Simulation summary

## brookite TiO2 (space group Pbca)
PBEsol results
average volume per atom: 10.7 Å³ per atom
measured: volume 10.72 Å³/atom (diffraction)